Task: estimate the DFT-HSE06 result for Cs<sub>2</sub>KBiCl<sub>6</sub> in No. 225.
Answer: calculated energy band gap 5.0 eV
Experiment gives Cs2KBiCl6 (Fm-3m) an optical gap of 3.35 eV (powder, diffuse reflectance).

Q: What does DFT-r2SCAN give for Na<sub>3</sub>As (sodium arsenide) in No. 194?
A: The magnetic moment is 0.0 μB per atom.

Q: What does optB86b-vdW give for half-Heusler NbRuSb in No. 216?
A: The magnetic moment is 0.0 μB per atom.

Q: What does r2SCAN+U give for CdNi<sub>3</sub>O<sub>6</sub> in No. 146?
A: The ΔE<sub>f</sub> is -0.9 eV atom⁻¹.

Q: What does HSEsol give for SrCu2S2 in I4/mmm?
A: The magnetic moment is 0.0 μB per atom.

Q: What does DFT-PBE give for Mn<sub>2</sub>VTe<sub>3</sub> in No. 160?
A: The largest site-resolved magnetic moment is 4.18 μ_B, the magnetic polarization J is 0.25 T, the magnitude of the spin polarization at the Fermi level is 1 % and the min(E<sub>non</sub>-FM) − E<sub>FM</sub> is -137 meV per magnetic atom.

Task: estimate the DD-r2SCANH result for NaLiSiS3 in Pna21.
Answer: calculated energy band gap 5.2 eV

Q: What does r2SCAN+U give for CdNi<sub>2</sub>TeO<sub>6</sub> in No. 146?
A: The magnetic moment is 0.0 μB per atom.

Q: What does DFT-r2SCAN give for Y<sub>4</sub>BiO<sub>4</sub>Br in No. 74?
A: The crystallographic density D<sub>x</sub> is 6.08 g/cm3, the ΔE vs. competing phases is -10 meV/atom and the cohesive energy per atom is 6.29 eV atom⁻¹.

Task: estimate the DFT-PBE result for TmNiBeSi in No. 63.
Answer: ΔE<sub>f</sub> -0.6 eV atom⁻¹

Task: estimate the DFT-PBE result for CaBe<sub>2</sub>P<sub>2</sub> in No. 164.
Answer: crystallographic density D<sub>x</sub> 2.49 g/cm3, ΔE vs. competing phases -165 meV/atom and cohesive energy per atom 4.02 eV atom⁻¹

Task: estimate the DFT-PBE result for LaNiTe in No. 194.
Answer: ΔE<sub>f</sub> -1.0 eV atom⁻¹

Task: estimate the DFT-r2SCAN result for K<sub>4</sub>Ag<sub>5</sub>O<sub>10</sub> in No. 10.
Answer: crystallographic density D<sub>x</sub> 4.46 g/cm3, ΔE vs. competing phases 51 meV/atom, cohesive energy per atom 3.06 eV atom⁻¹ and D(E<sub>F</sub>) 0.33 per eV per atom

Q: What does DFT-r2SCAN give for LiNiCl<sub>3</sub> in No. 161?
A: The magnetic moment is 0.0 μB per atom.

Q: What does DFT-r2SCAN give for Li9Mn4Ge3O16 in R3?
A: The volume per atom is 9 Å³/atom.

Q: What does DFT-r2SCAN give for GdBeSi in No. 194?
A: The shear modulus of elasticity is 80.8 GPa and the Young's modulus of elasticity is 189 GPa.

Q: What does r2SCAN+rVV10 give for Tl<sub>2</sub>PdCl<sub>4</sub> in No. 123?
A: The magnetic moment is 0.0 μB per atom.

Q: What does DFT-r2SCAN give for Y<sub>3</sub>CuAl<sub>3</sub>Ge<sub>2</sub> in No. 189?
A: The calculated energy band gap is 0.0 eV.

Task: estimate the DFT-PBE result for alpha-CdSO4 in Pmn21.
Answer: volume per atom 13 Å³/atom
In experiments on it, the volume is 12.12 Å³/atom (diffraction).

Task: estimate the G₀W₀@r2SCAN, before the exciton result for Rb<sub>2</sub>CaMgH<sub>6</sub> in No. 225.
Answer: one-shot GW bandgap before subtracting the exciton binding energy 6.08 eV

Q: What does r2SCAN+rVV10 give for NaTl<sub>3</sub>Be<sub>2</sub>F<sub>8</sub> in No. 164?
A: The calculated energy band gap is 4.5 eV.

Q: What does DFT-r2SCAN give for Na<sub>2</sub>HfO<sub>3</sub> (sodium hafnate) in No. 12?
A: The volume per atom is 12 Å³/atom.

Q: What does r2SCAN+U give for FeCrO<sub>2</sub>(OH)<sub>2</sub> in No. 6?
A: The crystallographic density D<sub>x</sub> is 4.45 g/cm3 and the ΔE vs. competing phases is 6 meV/atom.

Q: What does r2SCAN+rVV10 give for La3Au3Sb4 in I-43d?
A: The magnetic moment is 0.0 μB per atom.

Q: What does DFT-r2SCAN give for CdClF in No. 31?
A: The volume per atom is 19 Å³/atom.

Task: estimate the r2SCAN+rVV10 result for KNaF<sub>2</sub> in No. 227.
Answer: volume per atom 15 Å³/atom

Q: What does optB86b-vdW give for TlI-type tin monosulfide?
A: The volume per atom is 24 Å³/atom.
In the lab, SnS (Pnma) shows a volume of 24.31 Å³/atom (diffraction).

Task: estimate the DFT-r2SCAN result for Cs2Hg5Br2Cl10 in C2/m.
Answer: calculated energy band gap 2.6 eV

Q: What does DFT-HSE06 give for Tl<sub>4</sub>SnS<sub>3</sub> in No. 140?
A: The calculated energy band gap is 0.0 eV.

Q: What does DFT-r2SCAN give for Y<sub>2</sub>ScB<sub>4</sub>N in No. 160?
A: The shear modulus of elasticity is 157 GPa and the Young's modulus of elasticity is 362 GPa.

Task: estimate the DFT-PBE result for LaPt<sub>4</sub>B in No. 191.
Answer: crystallographic density D<sub>x</sub> 15.13 g/cm3, ΔE vs. competing phases -29 meV/atom, cohesive energy per atom 6.25 eV atom⁻¹ and D(E<sub>F</sub>) 0.30 per eV per atom

Q: What does DFT-PBE give for LuAlO<sub>3</sub> (LuAP) in No. 161?
A: The volume per atom is 10 Å³/atom.